First-principles data

Task: estimate the PBEsol result for Cd3MgSSe3 (P3m1).
Answer: electron band mass 0.10 m_0

Q: What does OFR2 give for NbPtS2Se2 (Pm) (remark: doubtful: it includes the strain energy of another functional's geometry)?
A: The formation enthalpy is -0.65 eV atom⁻¹.

Task: estimate the AM05 result for chalcopyrite silver gallium telluride.
Answer: calculated minimum direct band gap 0.400 eV
Measurements on it find a band gap of 1.15 eV.

Task: estimate the HSE06 result for NO2SrTa (Ima2) (-4.5% (001) biaxial strain).
Answer: calculated minimum direct band gap 1.764 eV, strain energy 72.73 meV atom⁻¹ and average in-plane stress (tensile positive) -17.10 GPa
When unstrained NO2SrTa (alloy, I4/mcm) is measured, the band gap is 2.11 eV.

Task: estimate the HSE06+D3(BJ) result for C14H8S6 (P21/c) (at 1 GPa) (remark: doubtful: the cell isn't fully relaxed).
Answer: min. optical phonon freq. at Γ (imag. as negative) 16.69 cm⁻¹

Task: estimate the GW (G₀W₀@HSE06) result for Cl5La2NNa2 (I4/mmm).
Answer: calculated minimum direct band gap 0.564 eV

Q: What does MACE-MPA-0 (machine-learned potential) give for Co3Mn5NiPt (P4mm)?
A: The single-crystal elastic constant C44 is 130.3 GPa, the νH is 0.295, the aggregate compressional wave velocity VP is 5.561 km/s, the polycrystalline transverse sound velocity is 2.996 km/s and the Debye temperature ΘD from the average sound velocity is 426.6 K.

Q: What does vdW-DF2 give for C20H12N4S4 (C2/c)?
A: The calculated minimum direct band gap is 1.157 eV.

Task: estimate the HISS result for CuMoSe4 (P-1) (remark: doubtful).
Answer: calculated bandgap 0.56 eV

Q: What does rev-vdW-DF2 give for C10H4Cl5NO2S (P-1) (under uniaxial strain of -2% in the [001] direction) (remark: doubtful)?
A: The electron band mass is 4.67 m_0.

Q: What does TPSS give for Mg2ZrSnO6 (R3)?
A: The calculated bandgap is 4.02 eV.

Q: What does PBEsol give for Fe2Ni9Pd (P4/mmm)?
A: The calculated bandgap is 0.00 eV.